DFT results

compound  space group  system  experiment  theory  remark  static dielectric constant
orthorhombic AlNbO₄  P2₁2₁2  -  AlNbO4 (C2/m): static permittivity = 12 (ceramic, at microwave frequency)  GGA-PBEsol  -  49.4
zinc-blende ZnSe  F-43m  +2.25% uniaxial strain along [110]  unstrained ZnSe (F-43m): static permittivity = 9.2 (300 K)  GGA-PBEsol  doubtful  10.5
tetragonal Ag₂BO₄Sc  I4̄  shear strain of +1.2% between the [100] and [001] directions  -  r2SCAN meta-GGA  -  10.5
wolframite-type O₄ScTa  -  -  -  r2SCAN meta-GGA  -  22.2
cubic O₄SiTi  F4̄3m  -  Ti0.5Si0.5O2 (alloy): static permittivity = 23 (sol-gel film calcined at 600 C, 0.5 kHz to 13 MHz, approximate)  GGA-PBEsol  -  4.9
BaLa2SnO6  R3  +3% uniaxial strain along [0001]  -  r2SCAN meta-GGA  -  19.1
trigonal SZn  P3m1  shear strain of +3.6% between the [0001] and [11̄00] directions  unstrained SZn (F-43m): static permittivity = 8.9 (300 K, oscillator fit to infrared reflectivity)  GGA-PBEsol  -  8.9
orthorhombic BaO₃  Aea2  -  -  r2SCAN meta-GGA  -  10.2
tetragonal AuLa₂LiO₂Te₂  P4̄m2  (001) biaxial strain, ε = +0.75%  -  GGA-PBEsol  doubtful  21.4
NaCl-type OSr  -  (001) biaxial strain, ε = +1.6%  unstrained OSr (Fm-3m): static permittivity = 13.3 (273 K, at 2 MHz)  GGA-PBEsol  -  22.1
chalcopyrite BeCN₂  -  -  -  GGA-PBEsol  -  7.2
CaMg2H6  P4/mmm  +0.8% biaxial strain in the (110) plane  -  GGA-PBEsol  -  13.2
orthorhombic InLaO₃  -  -  static permittivity = 23.7 (orthorhombic perovskite, single crystal)  r2SCAN meta-GGA  -  24.6
monoclinic Cs₂PbSe₄Zn₂  C2/m  -  -  GGA-PBEsol  -  16.6
MgCd2Te3  Cmc21  -2.25% uniaxial strain along [001]  -  GGA-PBEsol  doubtful  9.8
monoclinic B₂Ba₂CaO₆  C2/m  -  -  r2SCAN meta-GGA  -  11.8
tetragonal ordered Cs₀.₅Rb₀.₅LiTe  P4mm  -  -  r2SCAN+D3(BJ)-ATM  -  8.0
hexagonal KPo₂Sc  P6₃/mmc  -  -  GGA-PBEsol  doubtful  20.0
NaH3N3C3O3Cl  R3m  -2.25% biaxial strain in the (0001) plane  -  r2SCAN meta-GGA  -  4.0
hexagonal Cl₂IRb  P6₃/mmc  -  -  GGA-PBEsol  -  5.4
rhombohedral B₂BaO₆Sn  R3̄  -  static permittivity = 8.5 (low-temperature cofired ceramic)  r2SCAN meta-GGA  -  10.1
cubic Cs₂H₆Si  Fm3̄m  -  -  GGA-PBEsol  -  6.4
tetragonal CdK₂S₄Si  I4̄2m  -  -  GGA-PBEsol  -  8.7
Na2PdO2  Cmc21  -  -  GGA-PBEsol  -  9.0